Calculated properties

According to PBE, Ni3Zn3Sn2 [#25] (ε_[001] = +2%, uniaxial) has an a of 4.284 Å, a b of 5.687 Å, a c-axis lattice parameter of 4.997 Å, a mass per unit volume of 8.314 g/cm³, an average nearest-neighbour interatomic distance of 2.562 Å and a smallest first-neighbour distance of nickel of 2.488 Å.

According to PBE, B1 VC has a volume of 9 Å³ per atom. In experiments on it, the volume is 9.14 Å³/atom (diffraction).

According to PBE+D3, NaI [Fm-3m] has a relative permittivity εr (electronic contribution, averaged over directions) of 3.430, a direction-averaged n(0) of 1.852 and a linear birefringence (e-ray index minus o-ray index) of 0.000. As measured, it has an electronic permittivity of 2.91 (NaCl structure, square of refractive index) and a refractive index of 1.7745 (at 589 nm, 298 K).

According to PBEsol+SOC, 4H-SnS2 [P63mc] has a calculated minimum direct energy gap of 1.337 eV. When SnS2 (P-3m1) is measured, the smallest direct gap is 2.88 eV (optical measurement).

According to PBEsol, Ta2HfC3 [I4/mmm] has a bulk modulus K of 315 GPa.

According to r2SCAN, Au2ZnSiS4 [I-42m] (at 4 GPa) has a calculated band gap of 0.9 eV.

At the PBEsol level, rocksalt EuS [#225] shows a total magnetic moment per atom of 3.5 μB per atom. Experiment gives EuS (Fm-3m) a saturation moment per atom of 3.4 μB.

According to PBEsol, Al2AsSb [R3m] (+1.6% biaxial strain in the (10-10) plane) has a calculated minimum direct energy gap of 0.225 eV.

According to MACE-MPA-0+D3(BJ) (machine-learned potential), Ba2BiTaO6 [C2/m] has a Debye temperature ΘD from the average sound velocity of 305.6 K.

According to PET-OMat-S (machine-learned potential), cubic perovskite SrTiO3 has a volume of 12 Å³ per atom. Experiment gives it a volume of 11.85 Å³/atom (diffraction).

According to LDA, CdZnO2 [#115] (under biaxial strain of +2.4% in the (001) plane) has a strain energy Es of 2.244 meV atom⁻¹ and a mean in-plane normal stress in the tension-positive convention of 1.096 GPa.

At the PBEsol level, MgCd2ZnS4 [#6] (under biaxial strain of +2.4% in the (001) plane) shows a low-frequency dielectric constant of 9.

At the PBE level, IrPdGe2 [#26] shows a D(E) averaged from about 0.2 eV below to about 0.2 eV above EF of 0.192 states/eV per atom.

At the LDA+SOC level, rhombohedral Sb (under biaxial strain of -1% in the (0001) plane) (remark: doubtful) shows a D(E) averaged from about 0.2 eV below to about 0.2 eV above EF of 0.085 states/eV per atom.

At the PBEsol level, Ga4Al2P3As3 [#6] (remark: without LO-TO splitting) shows an ω_max(Γ) of 419 cm^-1.

At the PBEsol level, HfSiC2 [#156] shows a hole effective mass mh* harmonically averaged over directions of 1.360 m0.